Computed values

Calculations on CdI2-type SiS2 (P-3m1, No. 164) (under uniaxial strain of -1% in the [11-20] direction) with PET-OMat-S+D3(BJ) (machine-learned potential) (remark: without LO-TO splitting) yield a highest zone-center phonon of 578 cm⁻¹. As measured, unstrained SiS2 (bulk chain structure of edge-sharing tetrahedra, Ibam) has a highest zone-centre phonon of 630 cm⁻¹ (Raman).
With MACE-MPA-0 (machine-learned potential), we obtain for CaPtMnSi2 (I-4m2) (remark: without LO-TO splitting) a highest zone-center phonon of 310 cm⁻¹.
With MACE-MPA-0 (machine-learned potential), we obtain for NiSn2 (Fm-3m, No. 225) (remark: without LO-TO splitting) a highest zone-center phonon of 151 cm⁻¹.
Calculations on AgTaCl6 (R-3, No. 148) (pressure: 1 GPa) with PET-OMAD-S (machine-learned potential) (remark: without LO-TO splitting) yield a highest zone-center phonon of 371 cm⁻¹.
Calculations on LaRuNAs (P4/nmm) with PET-OMat-S (machine-learned potential) (remark: without LO-TO splitting) yield a highest zone-center phonon of 603 cm⁻¹.
Calculations on GeO2 (Ima2, No. 46) (under uniaxial strain of +2% in the [100] direction, other dimensions fixed) with GGA-PBEsol (remark: without LO-TO splitting) yield a highest zone-center phonon of 943 cm⁻¹. Measurements on unstrained GeO2 (rutile, P42/mnm) find a highest zone-centre phonon of 870 cm⁻¹ (single crystal, nonpolarized backscattering Raman).
With r²SCAN, we obtain for ScAl2CNO (R-3m) (+1.5% uniaxial strain along [11-20]) (remark: without LO-TO splitting) a highest zone-center phonon of 774 cm⁻¹.
With HSE06, we obtain for InTaO4 (F-43m, No. 216) (remark: without LO-TO splitting) a highest zone-center phonon of 1029 cm⁻¹. When InTaO4 (P2/c) is measured, the highest zone-centre phonon is 829 cm⁻¹ (powder, Raman scattering).
With r²SCAN, we obtain for CaLa2TiO6 (R-3, No. 148) (remark: without LO-TO splitting) a highest zone-center phonon of 695 cm⁻¹.
With PET-OMAD-S (machine-learned potential), we obtain for Sr2IrH5 (I4mm, No. 107) (under uniaxial strain of +3.6% in the [001] direction, other dimensions fixed) (remark: without LO-TO splitting) a highest zone-center phonon of 1923 cm⁻¹.
Calculations on CuIn3Sb2Te2 (P-4m2) with rev-vdW-DF2 (remark: without LO-TO splitting) yield a highest zone-center phonon of 174 cm⁻¹.
With PET-OMat-S (machine-learned potential), we obtain for Y3FeSb (Pm-3m, No. 221) (remark: without LO-TO splitting) a highest zone-center phonon of 175 cm⁻¹.